At the optPBE-vdW level, CaF2-type nickel disilicide (under biaxial strain of +2.25% in the (110) plane, other dimensions fixed) (remark: without LO-TO splitting) shows a highest optical phonon frequency at Γ of 284 1/cm. At the r²SCAN level, NiRh$_{3}$Mg$_{4}$ [R$\bar{3}$m] shows a room-temperature resistivity of 5.1 micro-ohm cm. At the PBEsol level, Ag2Ga2S3Te [C2] (-3% biaxial strain in the (001) plane) shows a calculated E$_{g}$^dir of 0.905 eV. At the MACE-MPA-0 (machine-learned potential) level, NiCoLa$_{2}$O$_{6}$ [R$\bar{3}$] shows a lowest zone-center optical phonon frequency (negative if imaginary) of 44.55 1/cm. At the r2SCAN+D4 level, AgIn3As2Se2 [P-4m2] shows a volume per atom of 28.0 Å³ per atom. According to PBEsol, Be$_{2}$Li$_{2}$PSb [P4mm] (remark: doubtful) has a direction-averaged optical dielectric constant of 10.17, a direction-averaged lattice contribution to the thermal conductivity at room temperature of 5.113 W/mK, a phonon thermal conductivity along the c-axis at room temperature of 3.292 W/mK, a Tr(κ$_{L}$)/3 at room temperature with zero isotopic mass variance of 5.132 W/mK and a zero-frequency electronic refractive index (directional average) of 3.189. According to SevenNet-0 (machine-learned potential), In$_{2}$SbGaAlAs$_{5}$ [Cm] has a volume per atom of 27.7 Å³ per atom. According to PET-OMAD-S (machine-learned potential), Sc$_{2}$CSe [P6$_{3}$/mmc] (remark: without LO-TO splitting) has a highest optical phonon frequency at Γ of 548 1/cm. According to RS-DDH+SOC, ordered Ga$_{0.5}$Al$_{0.5}$N [R3m] (under biaxial strain of +2% in the (10$\bar{1}$0) plane, other dimensions fixed) has a calculated E$_{g}$^dir of 3.838 eV. According to r²SCAN, Pt$_{4}$CuIr [I422] (with the lattice vectors of IrCuAl$_{4}$) has a density of states within about 0.2 eV of the Fermi energy of 1.081 states/eV per atom, a polarization-averaged intraband plasma energy of 3.572 eV, a Drude ħω_p (ab-plane component) of 2.954 eV, an unscreened plasma frequency along c of 4.564 eV, a ρ$_{0λ}$ averaged over transport directions of 12.32 10⁻¹⁶ Ω m² and a basal-plane ρλ of 17.45 10⁻¹⁶ Ω m². At the LMBJ level, ZnBeGe$_{2}$As$_{4}$ [I$\bar{4}$] shows a calculated bandgap energy of 1.17 eV. At the r²SCAN level, In3GaP3As [Pm] (-2.25% biaxial strain in the (001) plane) shows a calculated bandgap energy of 0.88 eV. At the SevenNet-l3i5 (machine-learned potential) level, CuBTeSe [Cc] shows a volume per atom of 19.4 Å³ per atom. At the PET-OMAD-S (machine-learned potential) level, LuGaB2O6 [R-3] shows a bulk modulus of 148 GPa. According to r²SCAN, PbMg$_{2}$S$_{3}$ [P$\bar{3}$m1] has a calculated bandgap energy of 1.54 eV. At the vdW-DF2 level, Zr3NiO [Cmcm] (-1% biaxial strain in the (001) plane) shows a volume per atom of 16.9 Å³ per atom. According to PET-OMat-S (machine-learned potential), AgLa$_{2}$Sr [P4mm] has a bulk modulus of 22 GPa. At the MS0 level, HfTi2Fe [Immm] shows a volume per atom of 16.0 Å³ per atom. According to PBEsol, hexagonal magnesium boron nitride ((0001) biaxial strain, ε = -1%) has a lowest zone-center optical phonon frequency (negative if imaginary) of 49.70 1/cm. At the HSE06 level, NbTiGe [I4/mmm] (with the lattice vectors of TiVGe) (remark: without LO-TO splitting) shows a highest optical phonon frequency at Γ of 376 1/cm. At the PBEsol level, GaAlNAs [P2221] (+2% biaxial strain in the (010) plane) shows a total energy per atom referenced to zero strain of 5.213 meV per atom and a mean in-plane normal stress in the tension-positive convention of 2.501 GPa. At the PBEsol level, AlGaZn$_{2}$Sc [Imm2] shows a density of states within about 0.2 eV of the Fermi energy of 0.245 states/eV per atom. At the PBEsol level, PbGaFe [F$\bar{4}$3m] (remark: not the ground state) shows a density of states within about 0.2 eV of the Fermi energy of 1.172 states/eV per atom, an average Fermi velocity of 2.994 10⁵ m/s, a spin polarization around the Fermi energy of -68.73 %, a G$_{Hill}$ of 27.36 GPa, an E$_{Hill}$ of 72.85 GPa and a C$_{11}$ of 117.1 GPa. At the LDA level, AlInPSb [P$\bar{4}$m2] shows a formation energy from the elements of -0.20 eV/atom. At the PBEsol level, Mg2Hg5Se2Te5 [R3m] shows a formation energy from the elements of -0.39 eV/atom. According to OFR2, LiGeP [R3m] has a formation energy from the elements of -0.33 eV/atom. According to HISS, RuPbTeO$_{6}$ [P312] (under biaxial strain of +2% in the (0001) plane, other dimensions fixed) has a calculated bandgap energy of 2.98 eV. At the optB88-vdW level, BaSrCa2S8 [P2] shows a formation energy from the elements of -1.61 eV/atom. At the r²SCAN level, SnCdS$_{2}$ [C2/m] ((001) biaxial strain, ε = +2.4%) shows a lowest zone-center optical phonon frequency (negative if imaginary) of -50.80 1/cm. In the lab, Ga2SeTe2 (defect zincblende with ordered vacancy planes, F-43m) shows a band gap of 1.22 eV (optical transmission and reflectance). At the LAK level, Ga$_{2}$SeTe$_{2}$ [Imm2] shows a calculated bandgap energy of 1.73 eV. According to r2SCAN+rVV10, Mo3Se3S2Te [P1] (on the lattice of Hf3Se3S2Te) has a calculated bandgap energy of 0.52 eV. At the WC level, Ta$_{2}$TiC$_{3}$ [Immm] shows a formation energy from the elements of -0.87 eV/atom.